compound & space group & system & theory & V/N [A^3/atom] & experiment \\
\hline
3R-NbS2 & R3m & - & LDA & 18.1 & - \\
CoRh & P3m1 & ordering with P3m1 symmetry, 12% of pairs unlike & PBEsol & 12.2 & - \\
barium ditelluride & I4/mcm & - & PBEsol & 37.2 & - \\
Cu3AgO2 & R-3m & at 16 GPa & MACE-MPA-0+D3(BJ) (machine-learned potential) & 12.2 & - \\
Sn2GeSe6 & P-31m & +2.4% biaxial strain parallel to (0001) & LDA & 23.6 & - \\
H2CdO2 & Cm & uniaxially strained by -1% along [100] & PBEsol & 9.8 & unstrained H2CdO2 (Cm): volume 9.85 Å³/atom (diffraction) \\
Ni9Pt2Fe & P4/mmm & +1% biaxial strain parallel to (110) & PBEsol & 11.5 & - \\
ZnCdSeTe & R3m & -1.2% biaxial strain parallel to (10-10) & PBE & 29.0 & - \\
W3TaSi8 & P2/m & - & PBEsol & 13.7 & - \\
Al2Sc3N5 & R-3m & uniaxially strained by -0.5% along [0001] & PET-MAD-S 1.6 (machine-learned potential) & 10.0 & - \\
B2 FeCo & - & at 7.5 GPa & SCAN & 10.9 & FeCo (Pm-3m) at ambient pressure: volume 11.66 Å³/atom (diffraction) \\
Cr2ThSi2 & I4/mmm & +3% biaxial strain parallel to (001) & PET-OMat-S (machine-learned potential) & 17.7 & - \\
Al2CuAgNi2 & Amm2 & - & AM05 & 14.9 & - \\
WTiGe & P-62m & -1% biaxial strain parallel to (11-20) & PBEsol & 15.3 & - \\
PdY4Ge8 & Pmm2 & at 5 GPa & PBEsol & 19.0 & - \\
FeLaSi & P4/nmm & at 10 GPa & r2SCAN & 17.7 & - \\
IrCu & P-6m2 & - & PET-OMAD-S (machine-learned potential) & 13.0 & - \\
Nb2PtNiSi2 & P21/m & - & PBE & 14.6 & - \\
Zn3SO2 & Cmc21 & - & PET-OMat-S (machine-learned potential) & 14.6 & - \\
ZrWMo2S8 & Pmm2 & -2% uniaxial strain along [100] & optB88-vdW & 19.1 & - \\
WNbCsO6 & Imma & +3% biaxial strain parallel to (100) & PBEsol & 16.4 & - \\
Sn4Cu3Au & C2/m & +1.6% biaxial strain parallel to (001) & CHGNet 0.3.0 (machine-learned potential) & 20.6 & - \\
WSiC2 & P3m1 & -1% biaxial strain parallel to (0001) & PBE & 11.5 & - \\
LaLuY2O6 & P3m1 & - & PBE & 14.1 & - \\